First-principles data

Within DFT-r2SCAN, Al35IrN36 (P3m1) is found to have a computed Eg of 0.9 eV.

orthorhombic Mg2HgSe3 (Cmc21) was studied in DFT-HSE06, where its computed Eg equals 2.3 eV.

Within HSE06+D3, tetragonal Ga4GeSb2Te (I-4) is found to have a computed Eg of 1.1 eV.

Pb15WS48 (P1) was studied in DFT-HSE06, where its computed Eg equals 1.1 eV.

Y3InO6 (R-3) was studied in DFT-HSE06, where its computed Eg equals 5.2 eV. Experimentally, Y1.5In0.5O3 (alloy, Ia-3) has a band gap of 4.7 eV (film, UV-vis transmission).

orthorhombic La3FeO6 (Cmc21) was studied in r²SCAN+U, where its computed Eg equals 3.2 eV.

Within DFT-HSE06, Kurrol's salt (NaPO3) (P21/c) is found to have a computed Eg of 7.2 eV.

cubic NpNi2 (Fd-3m) was studied in DFT-r2SCAN, where its computed Eg equals 0.0 eV.

Sr4Hf3SnO12 (P-1) was studied in DD-RSH-CAM with spin-orbit coupling, where its computed Eg equals 7.3 eV.

Within DD-r²SCANH with spin-orbit coupling, orthorhombic SrAg2GeS4 (I222) is found to have a computed Eg of 1.8 eV. In the lab, SrAg2GeS4 (tetragonal Ag2BaGeS4 type, I-42m) shows a band gap of 1.73 eV (powder, diffuse reflectance).

triclinic Ca11Cd(O2)6F12 (P1) was studied in DFT-HSE06, where its computed Eg equals 5.0 eV.

tetragonal In2MoO6 (P42/mnm) was studied in an optimally tuned hybrid with spin-orbit coupling, where its computed Eg equals 2.5 eV.

Within DFT-r2SCAN, orthorhombic Sc2TiPt3 (Immm) is found to have a computed Eg of 0.0 eV.

Within DFT-HSE06, LaAg(CO3)2 (Pmc21) is found to have a computed Eg of 4.3 eV.

Within DFT-HSE06, YWO4Br (P-1) is found to have a computed Eg of 3.9 eV.

Within DFT-HSE06, beta-In2Se3 is found to have a computed Eg of 0.3 eV. Experimentally, In2Se3 (R-3m) has a band gap of 1.31 eV (β).

Within DFT-HSE06, cubic SrPb7Ti8O24 (Pm-3m) is found to have a computed Eg of 2.7 eV.

Within r²SCAN+rVV10, orthorhombic Co2TaSe2 (Pnma) is found to have a computed Eg of 0.0 eV.

tetragonal Rb2SeCl4 (I4/mmm) was studied in DD-r²SCANH with spin-orbit coupling, where its computed Eg equals 5.1 eV.

tetragonal Li2SrBi2 (P4/nmm) was studied in HSE06 with spin-orbit coupling, where its computed Eg equals 0.0 eV.

Within DFT-HSE06, monoclinic Pb3(BO3)2 (C2/m) is found to have a computed Eg of 3.7 eV.

Within DFT-HSE06, monoclinic LiGe3AsTe5 (Cm) is found to have a computed Eg of 0.5 eV.

tetragonal Mg2CdZnSe4 (I-42m) was studied in G0W0 with spin-orbit coupling, where its computed Eg equals 3.2 eV.

Within DFT-HSE06, CsPbIBr2 (P4/mbm) is found to have a computed Eg of 2.1 eV.

Within an optimally tuned hybrid with spin-orbit coupling, monoclinic ordered Mg0.25Zn0.75O (Cm) is found to have a computed Eg of 4.2 eV. When Mg0.25Zn0.75O (alloy, P63mc) is measured, the band gap is 3.83 eV (film, optical absorption).

Within DFT-r2SCAN, hexagonal HoMn6Ge6 (P6/mmm) (remark: 4f levels left out) is found to have a computed Eg of 0.0 eV.

orthorhombic Pt3Cu (Cmmm) was studied in DFT-r2SCAN, where its computed Eg equals 0.0 eV.

K2Na2Gd4Nb2O13 (C2/c) was studied in DFT-HSE06, where its computed Eg equals 5.5 eV.

tetragonal CuIn3P2S2 (P-4m2) was studied in DFT-HSE06, where its computed Eg equals 1.1 eV.

Within HSE06+D3, chalcopyrite CdSnP2 is found to have a computed Eg of 1.4 eV. Measurements on it find a band gap of 1.17 eV (chalcopyrite, direct, lowest interband transition A).

Within DD-r²SCANH, cubic Ti(CO3)2 (Pa-3) is found to have a computed Eg of 4.9 eV.

orthorhombic Nb3AlC (Cmcm) was studied in DFT-PBEsol, where its computed Eg equals 0.0 eV.